With HSE06, on the structure from r2SCAN+rVV10, of the electrons alone, at long wavelengths, we obtain for chalcopyrite LiAlTe₂ a HSE06 refractive index of 2.356 and a HSE06-calculated refractive-index anisotropy Δn of 0.050. Calculations on Cd₂TiSnO₆ in P2₁/c with HSE06, on the structure from HSEsol, of the electrons alone, at long wavelengths yield a HSE06 refractive index of 2.192 and a HSE06-calculated refractive-index anisotropy Δn of 0.025. Calculations on CsLiZrS₃ in Cmcm with HSE06, on the structure from HSEsol, of the electrons alone, at long wavelengths yield a HSE06 refractive index of 2.323 and a HSE06-calculated refractive-index anisotropy Δn of 0.445. Calculations on Li8Mg4Hg3ZnP8 in P-4 with HSE06, on the structure from r2SCAN, of the electrons alone, at long wavelengths yield a HSE06 refractive index of 2.904 and a HSE06-calculated refractive-index anisotropy Δn of 0.006. Calculations on LiInTe₂ in Pmc2₁ with HSE06, on the structure from r2SCAN+rVV10, of the electrons alone, at long wavelengths yield a HSE06 refractive index of 2.489 and a HSE06-calculated refractive-index anisotropy Δn of 0.118. In the lab, LiLuF4 (I41/a) shows a refractive index of 1.468 (scheelite, at 632.8 nm, in the basal plane, 300 K). Calculations on LiLuF4 in I41/a with HSE06, on the structure from r2SCAN, of the electrons alone, at long wavelengths yield a HSE06 refractive index of 1.484 and a HSE06-calculated refractive-index anisotropy Δn of 0.025. Calculations on BiTaO4 in Pnna with HSE06, on the structure from r2SCANh, of the electrons alone, at long wavelengths yield a HSE06 refractive index of 2.232 and a HSE06-calculated refractive-index anisotropy Δn of 0.054. As measured, Mg3Al2Si3O12 (Ia-3d) has a refractive index of 1.71 (pyrope, natural gem variety (Cape ruby)). Calculations on pyrope (Mg₃Al₂Si₃O₁₂) with HSE06, on the structure from r2SCAN, of the electrons alone, at long wavelengths yield a HSE06 refractive index of 1.698 and a HSE06-calculated refractive-index anisotropy Δn of 0.000. Calculations on La₂InN₃ in C2/c with HSE06, on the structure from r2SCANh, of the electrons alone, at long wavelengths yield a HSE06 refractive index of 2.678 and a HSE06-calculated refractive-index anisotropy Δn of 0.193. Calculations on Na₂S₃ in C2/c with HSE06, on the structure from r2SCAN+rVV10, of the electrons alone, at long wavelengths yield a HSE06 refractive index of 2.036 and a HSE06-calculated refractive-index anisotropy Δn of 0.539. Calculations on Ti₄Ta₂O₁₃ in C2/c with HSE06, on the structure from r2SCANh, of the electrons alone, at long wavelengths yield a HSE06 refractive index of 2.339 and a HSE06-calculated refractive-index anisotropy Δn of 0.109. Calculations on KNbB₂O₆ in Pmn2₁ with HSE06, on the structure from PBE0, of the electrons alone, at long wavelengths yield a HSE06 refractive index of 1.711 and a HSE06-calculated refractive-index anisotropy Δn of 0.044. With HSE06, on the structure from r2SCANh, of the electrons alone, at long wavelengths, we obtain for HgTiO₃ in R3̄ a HSE06 refractive index of 2.365 and a HSE06-calculated refractive-index anisotropy Δn of 0.061. With HSE06, on the structure from r2SCAN, of the electrons alone, at long wavelengths, we obtain for Na3Mg6Al(PO4)6 in R-3c a HSE06 refractive index of 1.627 and a HSE06-calculated refractive-index anisotropy Δn of 0.017. With HSE06, on the structure from r2SCAN+rVV10, of the electrons alone, at long wavelengths, we obtain for Ca₃SiO₄I₂ in P1̄ a HSE06 refractive index of 1.844 and a HSE06-calculated refractive-index anisotropy Δn of 0.049. Calculations on Pb₂TiVO₆ in P4mm with HSE06, on the structure from r2SCAN+U, of the electrons alone, at long wavelengths yield a HSE06 refractive index of 2.317 and a HSE06-calculated refractive-index anisotropy Δn of 0.003. With HSE06, on the structure from r2SCANh, of the electrons alone, at long wavelengths, we obtain for Cs₂RbHf₃Ge₃SbO₁₆ in Cm a HSE06 refractive index of 1.568 and a HSE06-calculated refractive-index anisotropy Δn of 0.014. When Cr2O3 (eskolaite, R-3c) is measured, the refractive index is 2.5 (approximate value). Calculations on Rh2O3(II)-type Cr₂O₃ with HSE06, on the structure from r2SCAN+U, of the electrons alone, at long wavelengths yield a HSE06 refractive index of 2.338 and a HSE06-calculated refractive-index anisotropy Δn of 0.063. In experiments on SrB2O4 (Pbcn), the refractive index is 1.65 (powder, at 589 nm, middle principal value, grain immersion). With HSE06, on the structure from r2SCAN, of the electrons alone, at long wavelengths, we obtain for SrB₂O₄ in Pbcn a HSE06 refractive index of 1.605 and a HSE06-calculated refractive-index anisotropy Δn of 0.137. Calculations on HgTi₂O₅ in P1̄ with HSE06, on the structure from r2SCANh, of the electrons alone, at long wavelengths yield a HSE06 refractive index of 2.197 and a HSE06-calculated refractive-index anisotropy Δn of 0.303. Calculations on Ca₃HgTi₄O₁₂ in P2₁/m with HSE06, on the structure from r2SCANh, of the electrons alone, at long wavelengths yield a HSE06 refractive index of 2.309 and a HSE06-calculated refractive-index anisotropy Δn of 0.041. With HSE06, on the structure from r2SCAN+rVV10, of the electrons alone, at long wavelengths, we obtain for thiospinel CoRh2S4 in Fd-3m a HSE06 refractive index of 3.549 and a HSE06-calculated refractive-index anisotropy Δn of 0.000. In the lab, MgTi2O5 (Cmcm) shows a refractive index of 2.19 (at 589 nm, middle principal value). With HSE06, on the structure from r2SCAN, of the electrons alone, at long wavelengths, we obtain for karrooite (MgTi2O5) in Cmcm a HSE06 refractive index of 2.072 and a HSE06-calculated refractive-index anisotropy Δn of 0.107. With HSE06, on the structure from r2SCAN, of the electrons alone, at long wavelengths, we obtain for RbLiMg₅Zn₂Te₈ in C2 a HSE06 refractive index of 2.012 and a HSE06-calculated refractive-index anisotropy Δn of 0.340. Calculations on YTiO₃ in P1̄ with HSE06, on the structure from r2SCAN+U, of the electrons alone, at long wavelengths yield a HSE06 refractive index of 2.051 and a HSE06-calculated refractive-index anisotropy Δn of 0.080. Calculations on Cs2HfF6 in P-3m1 with HSE06, on the structure from r2SCAN0, of the electrons alone, at long wavelengths yield a HSE06 refractive index of 1.477 and a HSE06-calculated refractive-index anisotropy Δn of 0.022. In the lab, TiO2 (phase not stated) shows a refractive index of 2.584 (single crystal) and a size of the birefringence of 0.287 (single crystal). With HSE06, on the structure from r2SCANh, of the electrons alone, at long wavelengths, we obtain for TiO₂-II a HSE06 refractive index of 2.431 and a HSE06-calculated refractive-index anisotropy Δn of 0.199. Calculations on NaLiMgAlBTe₅ in C222₁ with HSE06, on the structure from B3LYP, of the electrons alone, at long wavelengths yield a HSE06 refractive index of 2.375 and a HSE06-calculated refractive-index anisotropy Δn of 0.088.